DFT results

Within HSE06+D3, Co2B (cobalt boride) (I4/mcm, tetragonal) is found to have a spin moment of Co of 1.80 μB. In experiments on Co2B (I4/mcm), the ordered moment is 0.8 μB (tetragonal CuAl2-type, for Co).

brownmillerite-type Sr2Co2O5 (Ima2, orthorhombic) was studied in optB88-vdW, where its spin moment of Co equals 2.45 μB and its spin moment of O equals 0.35 μB. As measured, it has an ordered moment of 3.12 μB (for Co, give or take 0.13, the larger of two, on the octahedral site, at 10 K, by neutron diffraction, on a powder).

Within revPBE+D3, CoP (cobalt phosphide) (Pnma, orthorhombic) is found to have a spin moment of Co of 0.00 μB.

Heusler Co2TiAl (Fm-3m, cubic) was studied in MS2, where its spin moment of Co equals 1.05 μB. Experiment gives Co2TiAl (Fm-3m) an ordered moment of 0.35 μB (for Co).

olivine Co2SiO4 was studied in DFT (PBE), where its spin moment of Co equals 2.45 μB. In experiments on Co2SiO4 (Pnma), the ordered moment is 3.35 μB (single crystal, for Co, 2.5 K, Co2 (4c) site, neutron diffraction).

Heusler Co2MnGe was studied in BEEF-vdW, where its spin moment of Co equals 1.03 μB and its spin moment of Mn equals 3.05 μB. In experiments on it, the ordered moment is 0.75 μB (for Co, spin moment, neutron scattering) and the ordered moment is 3.61 μB (for Mn, spin moment, neutron scattering).

Within rVV10, trirutile CoSb2O6 is found to have a spin moment of Co of 2.47 μB. Measurements on CoSb2O6 (P42/mnm) find an ordered moment of 3.3 μB (for Co, give or take 0.2, extrapolated to 0 K, by neutron diffraction).

Within DFT (PBE), spinel Co3S4 is found to have a spin moment of Co of 0.28 μB.

LuCo3B2 (lutetium cobalt boride) (P6/mmm, hexagonal) was studied in MS2, where its spin moment of Co equals 0.57 μB.

Within PBE+D3, α-CoI2 is found to have a spin moment of Co of 1.18 μB.

Co2FeSi (cobalt iron silicide) (Fm-3m, cubic) was studied in PBE0, where its spin moment of Co equals 1.59 μB and its spin moment of Fe equals 3.31 μB. In experiments on Co2FeSi (Fm-3m), the ordered moment is 1.2 μB (L2_1 full Heusler, for Co, 300 K, XMCD at L2) and the ordered moment is 2.6 μB (L2_1 full Heusler, for Fe, 300 K, XMCD at L2).

Within revPBE+D3, hcp Co is found to have a spin moment of Co of 1.67 μB. As measured, it has an ordered moment of 1.71 μB (powder, for Co).

Within B3LYP, BaCoF4 (barium cobalt fluoride) (Cmc21, orthorhombic) is found to have a spin moment of Co of 2.62 μB. Experiment gives BaCoF4 (Cmc21) an ordered moment of 3.4 μB (for Co, 4.7 K).

CdI2-type CoBr2 was studied in r²SCAN+D4, where its spin moment of Co equals 2.58 μB. Experimentally, it has an ordered moment of 2.86 μB (for Co, 4.2 K).

Na7Co2O6 (C2/c) was studied in BLYP, where its spin moment of Co equals 2.35 μB and its spin moment of O equals 0.27 μB.

intermetallic Co2Al5 (P63/mmc, hexagonal) was studied in revTPSS, where its spin moment of Co equals 0.00 μB.

Co3O4 (cobalt oxide) (Fd-3m, cubic) was studied in r²SCANh, where its spin moment of Co equals 2.43 μB. As measured, it has an ordered moment of 3.25 μB (for Co, 4.2 K, Co2+ site).

CoF2 (cobalt fluoride) (P42/mnm, tetragonal) was studied in DFT (LDA), where its spin moment of Co equals 2.37 μB. As measured, it has an ordered moment of 2.57 μB (rutile, powder, for Co, neutron diffraction).

inverse spinel CoFe2O4 (Imma, orthorhombic) was studied in PBE+U, where its spin moment of Co equals 2.51 μB and its spin moment of Fe equals 3.87 μB.

Cu2CoSnS4 (I-42m) was studied in B3LYP, where its spin moment of Co equals 2.47 μB.

Within r²SCAN0, spinel CoCr2O4 (Fd-3m) is found to have a spin moment of Co of 2.54 μB and a spin moment of Cr of 2.47 μB.

Within BLYP, CoPS3 (C2/m, monoclinic) (remark: it relaxed far from the starting structure) is found to have a spin moment of Co of 0.92 μB. Measurements on it find an ordered moment of 3.36 μB (for Co, at 4 K, by neutron diffraction, on a single crystal).

Co3Sn2S2 (cobalt tin sulfide) (R-3m, rhombohedral) was studied in OFR2, where its spin moment of Co equals 0.38 μB. Experiment gives it an ordered moment of 0.32 μB (rhombohedral shandite-type, kagome Co layers, single crystal, for Co, 2 K, bulk magnetization).

calcite-type CoCO3 was studied in optB88-vdW, where its spin moment of Co equals 2.47 μB.